Calculated properties

Crystal  Symmetry  Case  Method  Mean atomic volume [Å3/atom]  expt.
alpha-GeTe  R3m, rhombohedral  at a pressure of 0.5 GPa  DFT (r2SCAN)  27.5  GeTe (Fm-3m) at ambient pressure: volume = 27.16 Å³/atom (diffraction)
NiSi2  Pnnm, orthorhombic  -  MS-PBEl  13.4  NiSi2 (Fm-3m): volume = 13.17 Å³/atom (diffraction)